Simulation summary

PbBi in C2/m, +0.5% uniaxial strain along [100] / DFT (PBE) / longest Pb bond length in the first coordination shell 3.414 angstrom / average transverse strain -0.229 %
WC-type NbN, +1% [0001] uniaxial strain, lateral dimensions fixed / MACE-MPA-0 (machine-learned potential) / strain energy per atom 2.634 meV atom⁻¹ / tension-positive uniaxial stress 7.614 GPa
Ta4CN in P312, -0.8% biaxial strain in the (11-20) plane / PET-MAD-S 1.6 (machine-learned potential) / strain energy per atom 2.501 meV atom⁻¹ / average in-plane stress (tensile positive) -3.645 GPa
Li2RhPtGa4 in R-3m, #166, +2% equibiaxial strain in (0001) / optB88-vdW / density of electronic states g(E) within roughly 0.2 eV on either side of the Fermi level 0.317 states/eV per atom
24R-SiC, -3% equibiaxial strain in (0001) / optB88-vdW / calculated E_g 1.68 eV [experimental value: unstrained SiC (24-layer polytype, R3m): band gap 2.73 eV (the lowest indirect exciton gap, at an unstated temperature)]
ordered TiSe0.75Te1.25 in Pm, #6 / rev-vdW-DF2 / average volume per atom 26.2 Å³/atom
Bi3SbTe6 in R3m, -0.8% biaxial strain in the (0001) plane / PBE+D3(BJ) (remark: doubtful: the gap is so narrow that the bands may be inverted) / m_h* (harmonic average over directions) 0.053 m_0
HfTe2 in P-3m1 / DFT-LDA / density of electronic states g(E) within roughly 0.2 eV on either side of the Fermi level 0.310 states/eV per atom / average Fermi velocity 5.218 10⁵ m/s
hexagonal close-packed Zn / PET-OMat-S (machine-learned potential) (remark: doubtful: it relaxed to a cell whose proportions differ from the given one's by over 8%) / average volume per atom 15.1 Å³/atom [experimental value: volume 15.21 Å³/atom (diffraction)]
Lu2O3 in Ia-3 / DFT (PBEsol) (remark: doubtful) / average volume per atom 13.7 Å³/atom [experimental value: volume 14.04 Å³/atom (diffraction)]
SrBiO2I in Cmcm, #63, -1% uniaxial deformation along [100] / DFT (PBEsol) / longest Sr bond length in the first coordination shell 2.460 angstrom / average transverse strain 0.282 %
WMoO6 in P4cc, at 2.5 GPa / HSE06@PBE / calculated E_g 2.51 eV
HgZn5Se6 in Pm, -1% biaxial strain in the (001) plane / Stillinger-Weber (force field) / average volume per atom 23.3 Å³/atom
GeHfO3 in Pm-3m, #221, at 3 gigapascals / DFT (PBEsol) (remark: doubtful) / m_h* (harmonic average over directions) 1.553 m_0
Ca3Ag3PAs2 in P-6, #174 / MACE-MPA-0 (machine-learned potential) / wavenumber of the lowest-lying optical phonon at the Brillouin zone centre (negative if imaginary) 70.23 cm-1
ScGaP in P-62m, #189 / PET-OMat-S (machine-learned potential) / E_form -0.62 eV atom⁻¹